Calculated properties

GaAl4BAs6 (Cm) by GW (G0W0 from HSE06) => computed bandgap energy 1.65 eV
Ba2PbF6 (Immm), +1.6% equibiaxial strain in (010) by hybrid DFT (HSE06) => computed bandgap energy 6.26 eV
HfIr2In (Fm-3m) by DFT (PBEsol) => computed bandgap energy 0.00 eV
ScInAl2N4 (R-3m), at 7.5 GPa by DD-RSH-CAM => computed bandgap energy 3.09 eV
K2H2Se (C2/c) by hybrid DFT (HSE06) => computed bandgap energy 4.40 eV
Ti5Pt3 (Im-3m), at the lattice parameters of Ti5Rh3 by hybrid DFT (HSE06) => computed bandgap energy 0.00 eV
In3Ga2As4Sb (R3m) by optPBE-vdW => computed bandgap energy 0.00 eV
wurtzite ZnTe (P6_3mc), shear strain of +3.38% between the [0001] and [1-100] directions by GW (G0W0 from r2SCAN) => computed bandgap energy 2.48 eV; vs observed: ZnTe (P63mc): band gap = 2.3 eV (nanostructure, micro-photoluminescence of single nanowires at room temperature)